First-principles data

trigonal Ca2TeF2 in P-3m1, trigonal, -1.5% biaxial strain parallel to (11-20)
functional: DFT-r2SCAN
remark: doubtful
hole mass (harmonic mean over directions): 0.619 m_e

triclinic C3H6N8 in P-1, triclinic, under 2 GPa pressure
functional: HSE06+D3(BJ)
remark: doubtful
hole mass (harmonic mean over directions): 2.667 m_e

cubic PbHg3S4 in P-43m, cubic
functional: DFT-PBEsol
hole mass (harmonic mean over directions): 1.397 m_e
shear modulus (Hill average): 7.21 GPa
Young's modulus (Hill average): 20.69 GPa
elastic constant C11: 61.45 GPa
elastic constant C12: 48.59 GPa

monoclinic C7H8Cl2O4 in C2, monoclinic, under 4 GPa pressure
functional: r²SCAN+D3(BJ)-ATM
remark: doubtful
hole mass (harmonic mean over directions): 8.800 m_e

cubic Ne in Fm-3m, cubic
functional: DFT (LDA)
remark: doubtful
hole mass (harmonic mean over directions): 5.558 m_e

wurtz-stannite MgCu2SiSe4, (010)-plane biaxial strain: +4.5%, cell clamped out of plane
functional: DFT-PBEsol
remark: doubtful
hole mass (harmonic mean over directions): 0.295 m_e

orthorhombic TlGaTe2 in Ama2, orthorhombic
functional: DFT-PBEsol
remark: doubtful: the gap is so narrow that the bands may be inverted
hole mass (harmonic mean over directions): 0.351 m_e
experimental value: TlGaTe2 (I4/mcm): hole mass 0.73 m_e (Hall effect analysis)

C2N2S2Se in Pnma, at 1 GPa
functional: N12
hole mass (harmonic mean over directions): 2.222 m_e